According to optB88-vdW, CsPd2H (Fd-3m) has a volume of 19.0 Å³/atom.
According to HSE06, Ni2BiPO7 (Cm) (keeping the Ni2VPO7 lattice) has a net moment of 0.36 μB/atom.
At the OFR2 level, ordered Hf0.5Ti1.5Zn (P4mm) shows a density of states within about 0.2 eV of the Fermi level of 0.897 states/eV per atom.
At the TPSSh level, ScHf2NbO8 (I-4) shows a computed band gap of 4.35 eV.
According to HSE06, LuScIn2N4 (R-3m) has a computed smallest direct gap of 2.865 eV.
According to RPA@r²SCAN, B4AsN3 (P-43m) has an energy of mixing from BN and BAs in the F-43m structure of 719.4 meV/atom.
At the r²SCAN level, Cd2Mg3SSe4 (R3m) shows a lowest optical phonon at the zone centre (negative if imaginary) of 27.90 cm⁻¹.
According to r²SCAN+rVV10, VTiMo2Te8 (Pmm2) has a lowest optical phonon at the zone centre (negative if imaginary) of 23.22 cm⁻¹.
According to HSE06, Cu2AgZn intermetallic (P4/mmm) (keeping the Pd2AgZn lattice) (remark: without LO-TO splitting) has a top optical phonon of 161 cm-1.
According to PBEsol, Ni3PtAl4 (Pmmm) has a density of states within about 0.2 eV of the Fermi level of 0.356 states/eV per atom, a shear modulus (Hill average) of 67.68 GPa, a Young's modulus (Hill average) of 180.3 GPa, a Poisson's ratio (Hill average) of 0.332, a longitudinal speed of sound in a polycrystal of 5.809 km/s and a transverse speed of sound in a polycrystal of 2.911 km/s.
According to PBEsol, K6Cu2IBr3 (C2) (keeping the K6Au2IBr3 lattice) (remark: without LO-TO splitting) has a top optical phonon of 135 cm-1.
According to HSE06+D3(BJ), POFCl2 (P21/c) (at 8 GPa) has a lowest optical phonon at the zone centre (negative if imaginary) of 70.91 cm⁻¹.
At the PBEsol level, L12 MnPt3 (Pm-3m) (+1.6% equibiaxial strain in (110)) shows a volume of 14.8 Å³/atom. Measurements on unstrained MnPt3 (Pm-3m) find a volume of 14.80 Å³/atom (diffraction).
According to PBEsol, Pt4Pd3Si (I4/mmm) has an energy of formation of -0.25 eV/atom.
According to r²SCAN, the titanium niobium aluminum nitride TiNbAlN (P-6m2) has a computed band gap of 0.00 eV.
According to r²SCAN, the zirconium niobium vanadium nitride ZrNbVN3 (Cm) has a phonon-limited resistivity at 300 K of 47.7 μΩ cm.